CuAl2Se3Br2 in P-3m1 was studied in r²SCAN+D4, where its E_f equals -0.86 eV atom⁻¹. Within isotropic Eliashberg theory in r²SCAN, Sc3BN in I4mm is found to have a r2SCAN superconducting transition temperature from isotropic Eliashberg theory of 6.7 K. HgInMg₂ in #123 was studied in r2SCAN, where its E_f equals -0.16 eV atom⁻¹. AlHgInS₄ in #82 was studied in HSE06, where its theoretical min. direct gap equals 2.58 eV, its density ρ equals 4.48 g cm⁻³ and its formation energy with respect to competing phases equals 3 meV per atom. Within r2SCAN, La₂O₆W in #13 is found to have a magnetic moment of 0.00 μB/atom. Tl2CaO2 in R-3m was studied in HSE06, where its E_f equals -1.50 eV atom⁻¹. Ca2ZnGa2Si in P-6m2 was studied in PBEsol, where its ω_ln equals 11.7 meV and its λ × mean-squared phonon energy equals 89 meV². Within at 0 K, r²SCAN+rVV10, LiLaGeS4 in Ama2 is found to have a largest linear electro-optic coefficient at constant strain of 3.85 pm/V, a max. n³r^S of 50.4 pm/V and a maximum clamped electro-optic figure of merit n³r/ε (ε along the field) of 4.30 pm/V. Cu₄MgSc in #216 was studied in PBEsol, harmonic, where its PBEsol frequency of the lowest zone-center optical mode (imaginary given as negative) equals 117 cm^-1, its highest zone-centre vibrational frequency in PBEsol neglecting LO–TO splitting equals 309 cm^-1, its PBEsol-calculated frequency of the lowest-lying cell-doubling phonon (negative for an unstable mode) equals 85 cm^-1, its most negative phonon frequency (PBEsol, 0 if no imaginary modes) equals 0 cm^-1, its highest phonon frequency calculated with PBEsol equals 309 cm^-1 and its average phonon wavenumber in GGA-PBEsol equals 177 cm^-1. Within PBEsol, with HSE06's band energies, H₆Mg₂Ru in #225 is found to have a momentum relaxation time τ_m for holes of 2 fs, a μ_h (best axis, full matrix elements) of 0 cm²/Vs, a hole DOS effective mass from the HSE06 band structure of 24.89 m₀, a p-type weighted mobility μ_p(m_d*/m_0)^(3/2) of 30 cm²/Vs and a ρ_acoustic/ρ_total for holes, to the nearest 5% of 5 %. AgO₃Tc in #221 was studied in r²SCAN, for the best-conducting or the mean polarisation, where its lowest plasmon resonance energy (max-conductivity or avg. polarization) equals 11.59 eV. AlPS₄ (aluminium thiophosphate) in #112 was studied in rev-vdW-DF2, where its mean atomic volume equals 26.2 Å³ per atom. Experiment gives AlPS4 (P222) a volume of 23.99 Å³/atom (diffraction). Within r2SCAN, C₃Ca₂Li₂O₉ in #38 is found to have a magnetic moment of 0.00 μB/atom. Cu2CoAlO4 in P-3m1 was studied in r2SCAN, where its density ρ equals 5.85 g cm⁻³, its formation energy with respect to competing phases equals -1 meV per atom and its atomisation energy per atom equals 5.13 eV atom⁻¹. Within a calculation of effective masses (r²SCAN on HSE06+D3's structure, without spin-orbit coupling), Cd₅Cl₁₀S₄Zr₂ in #3 is found to have a VB1–VB2 splitting at the VBM of 0.08 eV, a minimum energy separation to the next conduction band for states near the CBM of 0.50 eV, a minimum splitting between the top two valence bands near the VBM of 0.00 eV, a magnitude of the exchange splitting of the conduction band edge of 0.00 eV and a magnitude of the exchange splitting of the valence band edge of 0.00 eV. C₂LiN₄Sc in #166 was studied in r²SCAN+D4, where its density ρ equals 2.40 g cm⁻³. B₃N₃O₄Si₂ in #8 (start: r²SCAN) was studied in G₀W₀@r²SCAN, where its lowest direct QP gap from one-shot GW starting from r2SCAN equals 6.70 eV and its G₀W₀/r²SCAN gap difference E_g(direct) − E_g(fundamental) equals 0.04 eV. Within HSE06, on the structure from r²SCAN, BiInO₃ (bismuth indate) in #161 is found to have an ε_∞ (HSE06) of 5.03. Within r²SCAN, averaged at 300 K, AsSbTe₃ in #164 is found to have an average effective mass of holes of 0.36 m₀. SSbY₂ in #166 was studied in r2SCAN, where its E_f equals -1.79 eV atom⁻¹. H₂Si in #12 was studied in r²SCAN+rVV10, where its E_f equals 0.03 eV atom⁻¹. Ti5AlSb2 in I4/mcm was studied in r2SCAN, where its density ρ equals 5.95 g cm⁻³, its formation energy with respect to competing phases equals -33 meV per atom, its atomisation energy per atom equals 4.58 eV atom⁻¹ and its total DOS at the Fermi energy equals 0.69 per eV per atom. AuITe₂Tl₄ in #140 (spin-unpolarized) was studied in r²SCAN+rVV10, where its density ρ equals 9.00 g cm⁻³, its atomisation energy per atom equals 2.70 eV atom⁻¹ and its total DOS at the Fermi energy equals 0.126 per eV per atom. YCuP2 in P21/m was studied in r2SCAN, where its room-temperature resistivity equals 31.2 μΩ·cm.